DFT results

Compound & Symmetry & Case & expt. & Functional & Remark & ω$_{max}$(Γ) [cm^-1] \\
\hline
rhombohedral ordered Mg$_{0.5}$Hg$_{0.5}$S & R3m, #160 & +1.5% (0001) biaxial strain & - & PBEsol & without LO-TO splitting & 323 \\
rhombohedral PtNi$_4$Si$_3$ & R3, #146 & - & - & MACE-MPA-0 (machine-learned potential) & without LO-TO splitting & 370 \\
tetragonal WHfO$_5$ & I4mm, #107 & - & - & PET-MAD-S 1.6 (machine-learned potential) & without LO-TO splitting & 1036 \\
trigonal ordered Mg$_{0.5}$Zn$_{0.5}$O & P3m1, #156 & +2% (11-20) biaxial strain & - & MACE-MPA-0 (machine-learned potential) & without LO-TO splitting & 493 \\
rock-salt CsBr & - & - & CsBr (Pm-3m): highest zone-centre phonon 76.39 cm⁻¹ (measured phonon dispersion) & PBEsol & without LO-TO splitting & 72 \\
rock-salt TiN & Fm-3m, #225 & +1% (110) biaxial strain & - & GFN1-xTB (tight binding) & without LO-TO splitting & 284 \\
hexagonal Sn$_2$CoNi & P6/mmm, #191 & - & - & MACE-MPA-0 (machine-learned potential) & without LO-TO splitting & 254 \\
monoclinic ZrHf$_3$S$_6$Se$_2$ & Pm, #6 & - & - & PBE+D3(BJ) & without LO-TO splitting & 329 \\
monoclinic Ga$_6$AlYN$_8$ & C2/m, #12 & - & - & SevenNet-0 (machine-learned potential) & without LO-TO splitting & 665 \\
rhombohedral BiCuPI & R3m, #160 & - & - & LDA & without LO-TO splitting & 290 \\
CuPt-ordered GaAlAs2 & R3m & -1.5% uniaxial strain along [0001] & - & GFN1-xTB (tight binding) & without LO-TO splitting & 331 \\
monoclinic AlGaAsSb & Pm, #6 & - & - & SevenNet-0 (machine-learned potential) & without LO-TO splitting & 310 \\
InGaAlP3 & P3m1 & - & - & PET-MAD-S 1.6 (machine-learned potential) & without LO-TO splitting & 464 \\
zinc-blende InP & F-43m & - & highest zone-centre phonon 302 cm⁻¹ (zinc blende, confocal micro-Raman) & PET-OMat-S (machine-learned potential) & without LO-TO splitting & 284 \\
beta-Si$_3$N$_4$ & - & - & highest zone-centre phonon 1047 cm⁻¹ (Raman) & PBEsol & without LO-TO splitting & 1040 \\
rhombohedral TiBaO$_3$ & R-3, #148 & - & TiBaO3 (P4mm): highest zone-centre phonon 519 cm⁻¹ (polycrystal, Raman) & PBE & without LO-TO splitting & 662 \\
PtNiSi & F-43m & at 20 GPa & - & PET-OMat-S (machine-learned potential) & without LO-TO splitting & 319 \\
hexagonal Co$_2$Th & P6/mmm, #191 & - & - & PET-OMat-S (machine-learned potential) & without LO-TO splitting & 234 \\
diamond cubic Si & - & - & highest zone-centre phonon 520.2 cm⁻¹ (diamond, single crystal, 298 K, Raman scattering) & GFN1-xTB (tight binding) & without LO-TO splitting & 440 \\
trigonal Zn$_3$HgSe$_2$Te$_2$ & P3m1, #156 & - & - & Stillinger-Weber (force field) & without LO-TO splitting & 316 \\
tetragonal Al$_2$NiRu & P4/mmm, #123 & -3% (001) biaxial strain & - & PBEsol & without LO-TO splitting & 375 \\
CdF$_2$ & - & free-standing 2D crystal, uniaxially strained by +0.8% along a shortest lattice vector & - & PBE & without LO-TO splitting & 305 \\
orthorhombic Zn$_2$Mg$_2$SeTe$_3$ & Pmm2, #25 & under +5.4% shear between [001] and [010] & - & PET-MAD-S 1.6 (machine-learned potential) & without LO-TO splitting & 287 \\
InGaO3 & P63/mmc & - & - & PBEsol & without LO-TO splitting & 661 \\